With SevenNet-l3i5 (machine-learned potential), we obtain for Na2TaNbO6 [P4/mmm] a modulus of rigidity (Hill average) of 98.70 GPa, a Hill Young's modulus EH of 251.8 GPa, a c11 of 416.1 GPa, a c12 of 72.56 GPa, a c13 of 72.02 GPa and a c33 of 415.8 GPa. Calculations on ordered Sc₀.₅In₀.₅N [P4/mmm, no. 123] with SevenNet-0 (machine-learned potential) yield a modulus of rigidity (Hill average) of 91.71 GPa, a Hill Young's modulus EH of 236.1 GPa, a c11 of 314.2 GPa, a c12 of 94.51 GPa, a c13 of 136.7 GPa and a c33 of 299.1 GPa. With MACE-MPA-0+D3(BJ) (machine-learned potential), we obtain for Al4Te2SeS [P3m1] (on the lattice of Ga4Te2SeS) a modulus of rigidity (Hill average) of 16.90 GPa, a Hill Young's modulus EH of 42.90 GPa, a c11 of 70.09 GPa, a c12 of 25.66 GPa, a c13 of 17.08 GPa and a c33 of 36.36 GPa. Calculations on GaAl₅P₃As₃ [P3m1, no. 156] with PET-OMat-S (machine-learned potential) yield a modulus of rigidity (Hill average) of 42.97 GPa, a Hill Young's modulus EH of 107.6 GPa, a c11 of 137.1 GPa, a c12 of 43.97 GPa, a c13 of 35.57 GPa and a c33 of 147.8 GPa. With MACE-MPA-0 (machine-learned potential), we obtain for HfNb₃O₈ [Immm, no. 71] a modulus of rigidity (Hill average) of 75.36 GPa, a Hill Young's modulus EH of 203.3 GPa, a polycrystalline Poisson's ratio ν (Hill average) of 0.349, a polycrystalline longitudinal sound velocity of 7.053 km/s, a speed of sound (shear waves, polycrystal) of 3.398 km/s and a Debye temperature from elastic wave velocities of 491.2 K. With DFT (PBEsol), we obtain for c-silicon a modulus of rigidity (Hill average) of 61.23 GPa, a Hill Young's modulus EH of 150.8 GPa, a c11 of 156.2 GPa, a c12 of 62.36 GPa and a c44 of 73.18 GPa. When Si (Fd-3m) is measured, the shear modulus is 64.1 GPa, the Young's modulus is 162 GPa, the C11 is 165.6 GPa (298 K), the C12 is 63.94 GPa (300 K) and the C44 is 79.6 GPa (single crystal, 298 K, adiabatic). Calculations on wurtzite mercury telluride [P6₃mc, no. 186] (on the lattice of CdTe) with PET-OMAD-S (machine-learned potential) yield a modulus of rigidity (Hill average) of 10.36 GPa, a Hill Young's modulus EH of 28.68 GPa, a c11 of 55.84 GPa, a c12 of 38.97 GPa, a c13 of 28.68 GPa and a c33 of 67.25 GPa. As measured, unstrained HgTe (F-43m) has a shear modulus of 14.6 GPa (290 K, Hill average from single-crystal stiffnesses) and a Young's modulus of 39.4 GPa (290 K, Hill average from single-crystal stiffnesses). Calculations on ordered In₀.₅Ga₀.₅As [P3m1, no. 156] with DFT (PBE) (remark: doubtful) yield a modulus of rigidity (Hill average) of 27.64 GPa, a Hill Young's modulus EH of 70.58 GPa, a c11 of 89.11 GPa, a c12 of 40.37 GPa, a c13 of 24.96 GPa and a c33 of 115.9 GPa. Calculations on B1 zinc oxide with revPBE yield a modulus of rigidity (Hill average) of 60.79 GPa, a Hill Young's modulus EH of 161.6 GPa, a c11 of 209.9 GPa, a c12 of 131.0 GPa and a c44 of 81.26 GPa. In the lab, ZnO (P63mc) shows a Young's modulus of 122 GPa (single crystal). In the lab, ZnO (wurtzite, P63mc) shows a shear modulus of 43 GPa (Voigt average from measured single-crystal stiffnesses). With SevenNet-l3i5 (machine-learned potential), we obtain for Na₄ZnTe₂Cl₂ [I4/mmm, no. 139] a modulus of rigidity (Hill average) of 10.02 GPa, a Hill Young's modulus EH of 25.64 GPa, a c11 of 55.41 GPa, a c12 of 24.40 GPa, a c13 of 8.13 GPa and a c33 of 17.60 GPa. Calculations on HgSnSeTe [R3m] with SevenNet-l3i5 (machine-learned potential) yield a modulus of rigidity (Hill average) of 8.38 GPa, a Hill Young's modulus EH of 23.68 GPa, a c11 of 63.07 GPa, a c12 of 38.13 GPa, a c13 of 35.97 GPa and a c33 of 62.42 GPa. Calculations on PrSmO3 [P2/m] with SevenNet-l3i5 (machine-learned potential) yield a modulus of rigidity (Hill average) of 37.38 GPa and a Hill Young's modulus EH of 101.9 GPa. Calculations on zinc-blende cadmium selenide with DFT (PBE) yield a modulus of rigidity (Hill average) of 14.98 GPa, a Hill Young's modulus EH of 40.42 GPa, a c11 of 56.31 GPa, a c12 of 38.91 GPa and a c44 of 21.55 GPa. Experiment gives CdSe (F-43m) a Young's modulus of 53 GPa (film, on GaSb (211)B substrate, nanoindentation). Experiment gives CdSe (P63mc) a shear modulus of 15 GPa (polycrystal, 298 K). With PET-MAD-S 1.6 (machine-learned potential), we obtain for Ba₂PdH₆ [Cmce, no. 64] a modulus of rigidity (Hill average) of 23.19 GPa, a Hill Young's modulus EH of 56.23 GPa, a polycrystalline Poisson's ratio ν (Hill average) of 0.212, a polycrystalline longitudinal sound velocity of 3.544 km/s, a speed of sound (shear waves, polycrystal) of 2.142 km/s and a Debye temperature from elastic wave velocities of 291.6 K. Calculations on B1 indium nitride (on the lattice of ScN) with PET-OMat-S (machine-learned potential) yield a modulus of rigidity (Hill average) of 119.2 GPa, a Hill Young's modulus EH of 309.9 GPa, a c11 of 431.1 GPa, a c12 of 172.2 GPa, a c44 of 112.8 GPa and a polycrystalline Poisson's ratio ν (Hill average) of 0.300. With MACE-MPA-0 (machine-learned potential), we obtain for Fe₃GaO₆ [R3, no. 146] a modulus of rigidity (Hill average) of 62.11 GPa, a Hill Young's modulus EH of 164.2 GPa, a c11 of 253.3 GPa, a c12 of 123.3 GPa, a c13 of 97.90 GPa and a c33 of 240.0 GPa. With DFT (r2SCAN), we obtain for PbLaAlO₄ [I4mm, no. 107] a modulus of rigidity (Hill average) of 55.92 GPa, a Hill Young's modulus EH of 150.0 GPa, a c11 of 254.9 GPa, a c12 of 107.7 GPa and a c13 of 120.6 GPa. With DFT (PBEsol), we obtain for ordered Sn₀.₅Ge₀.₂₅Si₀.₂₅ [P4̄m2, no. 115] a modulus of rigidity (Hill average) of 34.10 GPa, a Hill Young's modulus EH of 85.11 GPa, a c11 of 107.0 GPa, a c12 of 22.54 GPa, a c13 of 39.86 GPa and a c33 of 88.34 GPa. With PET-MAD-S 1.6+D3(BJ) (machine-learned potential), we obtain for ordered Mg₀.₃₇₅Cd₀.₆₂₅Te [Pm, no. 6] a modulus of rigidity (Hill average) of 11.90 GPa, a Hill Young's modulus EH of 32.39 GPa and a configurational energy relative to the ordered Amm2 structure containing 54% unlike pairs of 0.525 meV atom⁻¹. Calculations on InGaAsSb [P3m1] with DFT (PBE) yield a modulus of rigidity (Hill average) of 26.36 GPa, a Hill Young's modulus EH of 66.46 GPa, a c11 of 85.11 GPa, a c12 of 31.90 GPa, a c13 of 20.64 GPa and a c33 of 100.4 GPa. Calculations on Ga4P2AsSb [Amm2] (on the lattice of In4P2AsSb) with DFT (PBE) yield a modulus of rigidity (Hill average) of 26.08 GPa, a Hill Young's modulus EH of 51.40 GPa, a polycrystalline Poisson's ratio ν (Hill average) of -0.015, a polycrystalline longitudinal sound velocity of 3.694 km/s, a speed of sound (shear waves, polycrystal) of 2.631 km/s and a Debye temperature from elastic wave velocities of 274.2 K. With SevenNet-l3i5 (machine-learned potential), we obtain for cubic zirconia [Fm3̄m, no. 225] a modulus of rigidity (Hill average) of 93.41 GPa, a Hill Young's modulus EH of 247.1 GPa, a c11 of 459.4 GPa, a c12 of 118.3 GPa, a c44 of 60.94 GPa and a polycrystalline Poisson's ratio ν (Hill average) of 0.323. Experimentally, it has a Young's modulus of 200 GPa (cubic, ceramic, 293 K), a C11 of 410 GPa (cubic, single crystal), a C12 of 110 GPa (cubic, single crystal), a C44 of 60 GPa (cubic, single crystal) and a Poisson's ratio of 0.32 (cubic, ceramic, cubic form). Experimentally, ZrO2 (baddeleyite, P21/c) has a shear modulus of 97 GPa. Calculations on RuCo₂NiSi₈ [Cm, no. 8] with MACE-MPA-0 (machine-learned potential) yield a modulus of rigidity (Hill average) of 37.09 GPa, a Hill Young's modulus EH of 103.8 GPa, a polycrystalline Poisson's ratio ν (Hill average) of 0.399, a polycrystalline longitudinal sound velocity of 6.582 km/s, a speed of sound (shear waves, polycrystal) of 2.695 km/s and a Debye temperature from elastic wave velocities of 380.3 K. Calculations on AgCuAl [I4mm] with PET-OMat-S (machine-learned potential) yield a modulus of rigidity (Hill average) of 28.99 GPa, a Hill Young's modulus EH of 79.79 GPa, a polycrystalline Poisson's ratio ν (Hill average) of 0.376, a polycrystalline longitudinal sound velocity of 4.420 km/s, a speed of sound (shear waves, polycrystal) of 1.970 km/s and a Debye temperature from elastic wave velocities of 270.1 K.